Calculated properties

According to PBE0, rhombohedral zinc manganese hafnium fluoride (Zn₇MnHf₈F₄₈) in R-3, #148 (remark: the magnetic order is undecided) has a largest atomic magnetic moment of 4.28 μ_B and a magnetisation μ0M of 0.06 T. According to r²SCAN+rVV10, tetragonal ordered Mg₀.₄Zn₀.₆Se₀.₂S₀.₈ in I-4m2, #119 has a net magnetization of 0.00 μB per atom. According to G₀W₀@r²SCAN, tetragonal CdRb₂SiSe₄ in I-42m, #121 has a calculated G0W0 band gap of 4.11 eV. According to HSEsol, rhombohedral ordered Mg₀.₀₆₂₅Zn₀.₉₃₇₅TiO₃ in R3, #146 has a calculated energy gap of 4.63 eV. According to DFT (r2SCAN), monoclinic barium sulfite in P2₁/m, #11 has a D_calc of 4.41 g/cm³ and a cohesive energy of the solid of 5.07 eV/atom. When BaSO3 (P21/m) is measured, the density is 4.44 g/cm³ (monoclinic, 298 K). At the hybrid DFT (HSE06) level, tetragonal copper beryllium tin telluride (Cu₂BeSnTe₄) in I-42m, #121 shows a calculated energy gap of 0.29 eV. According to a hybrid's calculation of manganese's light (HSE06 ΔSCF on r²SCAN+U's structure, scaled to measurement), olivine-type CaYGaO4 in Pnma has an Eem(Mn²⁺) of 1.751 eV. At the hybrid DFT (HSE06) level, tetragonal Al₂GeTe in I-42d, #122 shows a net magnetization of 0.00 μB per atom.